DFT results

compound & symmetry & system & theory & remark & result & measured \\
\hline
InGa$_{3}$Se$_{2}$S$_{2}$ & No. 156 & +1% equibiaxial strain in (0001) & DFT (LDA) & - & electron effective mass 0.11 m_0 & - \\
Ag3Cu3Sn2 & Pmm2 & - & revTPSS & doubtful: it includes the strain energy of another functional's geometry & E$_{form}$ 0.01 eV/atom & - \\
beta-yttrium disilicate & - & - & revTPSS & doubtful: it includes the strain energy of another functional's geometry & E$_{form}$ -3.28 eV/atom & - \\
Ga$_{5}$AlN$_{5}$P & No. 8 & - & DFT (LDA) & doubtful: it includes the strain energy of another functional's geometry & E$_{form}$ -0.64 eV/atom & - \\
WO3 & P4/nmm & - & DFT-PBEsol & doubtful & electron effective mass 0.24 m_0 & WO3 (P21/c): electron mass 0.9 m_e (298 K, approximate value) \\
21R-silicon carbide & - & uniaxial strain ε = +1.5% along [0001] & Vashishta (force field) & - & atomic volume 10.4 Å^3/atom & unstrained SiC (P3m1): volume 10.35 Å³/atom (diffraction) \\
NbRe & No. 65 & - & PET-OMat-S (machine-learned potential) & - & wavenumber of the lowest-lying optical phonon at the Brillouin zone centre (negative if imaginary) 144.9 cm-1 & - \\
Co$_{8}$BN & No. 111 & - & DFT-PBEsol & - & atomic volume 10.2 Å^3/atom & - \\
W$_{2}$MoO$_{9}$ & No. 65 & -4.5% equibiaxial strain in (010) & DFT (LDA) & - & energy difference ΔE with respect to the unstrained lattice 109.1 meV/atom; average in-plane stress (tensile positive) -28.64 GPa & - \\
Ru$_{2}$PtNi & No. 99 & +2.4% equibiaxial strain in (001) & DFT-PBE & - & atomic volume 13.9 Å^3/atom & - \\
RuMnCoSi & F-43m & - & DFT-PBEsol & without LO-TO splitting & top zone-centre optical mode 308 cm-1 & - \\
Na$_{2}$LiTe$_{3}$ & No. 63 & - & DFT-r2SCAN & - & density of states N(E) averaged over approximately E$_{F}$ ± 0.4 eV 0.331 states/eV per atom & - \\